formula, symmetry, system, theory, remark, result, expt.
FeCoNi2, Pmmm, "(110) surface, 8.0 Å film", PBE, -, electronic density of states near the Fermi level (within about 0.2 eV) 0.886 states/eV per atom; spin polarisation of the electronic states near the Fermi level -64.95 %; highest spin moment of any atom 2.785 μ_B, -
skippenite (Bi2Se2Te), -, "neutral bismuth on the selenium site, 35-atom supercell, elemental reference states", r2SCAN+D3(BJ), -, E_form 1.28 eV, -
Ni2Al5, C2/m, -, optB88-vdW, -, electronic density of states near the Fermi level (within about 0.4 eV) 0.342 states/eV per atom, -
β-Al2TiO5, -, -, r2SCAN, -, incompressibility 203 GPa, -
CaHF, F-43m, "(110) surface, 9.5 Å film", PBEsol, -, distance between the top and bottom atomic planes of the slab 7.812 Å; shortest nearest-neighbor distance 2.223 Å, -
InSb, -, "(10-10) film, about 12 Å thick", PBE+D3, -, ionization potential 4.48 eV, -
ordered Cs0.5Rb0.5I, -, "(11-20) surface slab, ~11 Å thick ({110} of the parent cubic lattice), outermost Rb replaced by Na", revPBE+D3(BJ), -, electron affinity χ 1.75 eV, -
marcasite FeS2, -, "bromine atom occupying a sulfur lattice site, (001)-oriented, in-plane biaxial strain of +2%, 1 of 16 sites doped", PBE, -, net μ_spin per cell 1 μ_B; highest spin moment of any atom 0.210 μ_B, -
NiAs-type PtSb, P63/mmc, -, PBEsol, doubtful: it includes the strain energy of another functional's geometry, heat of formation -0.39 eV per atom, "formation enthalpy -105 kJ/mol (298.15 K, direct synthesis calorimetry)"
ordered InSe0.5S0.5, -, atomically thin sheet, PBEsol, -, lattice constant a 3.908 Å; height difference Δz between the highest and lowest atoms 5.246 Å, -
ordered Sb2Te1.5Se1.5 (010), Cm, film thickness 4.1 Å, PBE, -, calculated band gap 1.20 eV, bulk Sb2Te1.5Se1.5 (alloy): optical gap 0.09 eV (optical properties)
NiCuIn (11-20), P3m1, film thickness 6.3 Å, LDA, -, vacuum work function 4.84 eV, -
GaAl5P2As4 (010), Cm, film thickness 6.0 Å, HSE06@PBE, -, calculated band gap 0.97 eV, -
α-HGaO2 (010), Pnma, film thickness 6.0 Å, PBE, -, electron affinity χ 4.37 eV, -
W2MoSi6 (001), Immm, film thickness 19.4 Å, PBE, -, mean nearest-neighbour distance 2.591 Å; distance between the top and bottom atomic planes of the slab 17.66 Å; shortest nearest-neighbor distance 2.529 Å, -
ZnSiCS, R3m, -, LDA, doubtful: it includes the strain energy of another functional's geometry, heat of formation -0.23 eV per atom, -
HfTaNbC3, I4mm, -, PBEsol, -, calculated band gap 0.00 eV, -
Ga2HfMoO8, Cm, -, SCAN, doubtful: it includes the strain energy of another functional's geometry, heat of formation -2.48 eV per atom, -
ordered MoSe0.5Te1.5, P3m1, "neutral selenium on the tellurium site (site 1 of 3), supercell size: 24 atoms", rVV10, -, mean radial displacement of the defect's first coordination shell (positive outward) -0.044 Å; largest displacement of a host atom 0.044 Å, -
Cu2CdSnTe4, I-42m, -, WC, -, calculated widest gap in the density of states around EF 0.559 eV; calculated occupied-unoccupied gap 0.000 eV, -
diamond cubic Si (001), -, H-terminated 16.3 Å slab, PBEsol, -, ionization potential 4.84 eV, -
C54 TiGe2, Fddd, "(001) surface, 13.1 Å film", LDA, -, vacuum work function 4.39 eV, -
Pb2Sn4S3Se3, Pm, "neutral tin on the lead site (next to 4 S and 2 Se), 24-atom supercell, elemental reference states", PET-OMat-S (machine-learned potential), -, E_form 0.23 eV, -
ZrSnSe4, P2/m, "sheet, 2 layers", LDA, -, vacuum work function 6.07 eV, -
Bi2Se2S, P2/m, -, PBEsol, doubtful: it includes the strain energy of another functional's geometry, "energy of mixing ΔE_mix (reference states: Bi2S3 and Bi2Se3, both in space group R-3m) 10.17 meV atom⁻¹", -
ordered Ge0.25Si0.75 (11-20), R3m, H-terminated 9.7 Å slab, HSE06@PBE, -, ionization potential 4.95 eV, -
ZnSnI4Br2, -, atomically thin sheet, PBE, doubtful: it includes the strain energy of another functional's geometry, mixing energy relative to isostructural ZnSnBr6 and ZnSnI6 sheets 3.427 meV atom⁻¹, -
Ga3Al2P3As2, Cm, "Ni substituting for Al (next to 1 As and 3 P), 1 in 6", LDA, "doubtful: the moment doesn't fit the electron count, so bands are partly filled on this k-mesh", net μ_spin per cell 1.521 μ_B; highest spin moment of any atom 0.637 μ_B, -
NiCu5, C2/m, "(010) surface, 7.5 Å film", PBEsol, -, surface energy per unit area 1.96 J m⁻², -
Pt3Se5S, -, atomically thin sheet, r2SCAN, doubtful, ionization potential 6.19 eV, -
TiC, P6_3/mmc, -, LDA, -, calculated band gap 0.00 eV, -
PbZnTe2, P6_3mc, "atomically thin sheet, 3 ML", PBE+D3(BJ), doubtful, ionization potential 4.76 eV, -